First-principles data

* Al2PAs (R3m), neutral H interstitial, 28-atom cell, from the pure elements: PET-OMat-S (machine-learned potential) E_f 1.4 eV
* WMoO4 (P-6m2), neutral Mo interstitial, 24-atom cell: PBE+D3(BJ) largest atomic shift in the host crystal 0.850 angstrom
* gallium aluminum indium nitride (Ga6AlInN8) (Cm, no. 8): GFN1-xTB (tight binding) ΔH_mix relative to Ga3AlN4 (Cm) and Ga3InN4 (Cm) -11.33 meV per atom
* PbGeBr2I2 (P2/m, no. 10): LDA (remark: doubtful) orientationally averaged effective hole mass (harmonic average) 0.524 m_0
* MoAlSi (P3212): r2SCAN formation energy -0.4 eV atom⁻¹
* sodium yttrium sulfide (NaYS2) (R-3m, no. 166), (11-20) surface, 9.8 Å thin film: rSCAN (remark: doubtful: it includes the strain energy of another functional's geometry) γ_surf 1.0 J m-2
* Li2Sr6SbAsO12 (R-3, no. 148): PBEsol+D3 electron band mass 0.43 m_0
* Hg2SeTe (R3m), (11-20) surface, 4.5 Å film: HSEsol electron affinity (EA) 3.8 eV
* Cs2LiAgCl4 (P4mm): PBEsol average high-frequency dielectric constant 3.036, mean long-wavelength refractive index 1.742, n_e − n_o -0.034
* Pb2SeTe (P4mm, no. 99): PBEsol calculated smallest direct gap 0.372 eV; vs measured: PbSe0.5Te0.5 (alloy, Fm-3m): band gap 0.3 eV (300 K, optical gap)
* Th2O2SeS (P4mm, no. 99): LDA (remark: doubtful: it includes the strain energy of another functional's geometry) ΔH_mix relative to ThOSe (P4/nmm) and ThOS (P4/nmm) 11.09 meV per atom
* cadmium mercury sulfide (Cd4HgS5) (Cm, no. 8), N replacing S (NS) (site 3 of 5), sublattice concentration 1/15: PBE ΔE_sub 3.7 eV
* WSSe (P-3m1), sheet, 3 layers: LDA (remark: doubtful) ionization potential (IP) 5.3 eV
* hafnium niobium aluminum carbide (HfNbAlC) (P-6m2, no. 187): PBE electronic DOS in a window of about ±0.4 eV centered on the Fermi energy 0.324 states/eV per atom
* indium nitride (InN) (F-43m, no. 216), neutral missing In atom (VIn), in the nitrogen-rich limit, using a cell of 32 atoms: PBEsol (remark: doubtful) E_f 6.5 eV
* InGaSe2 (Cm), sheet, 2 layers: vdW-DF2 orientationally averaged effective hole mass (harmonic average) 2.114 m_0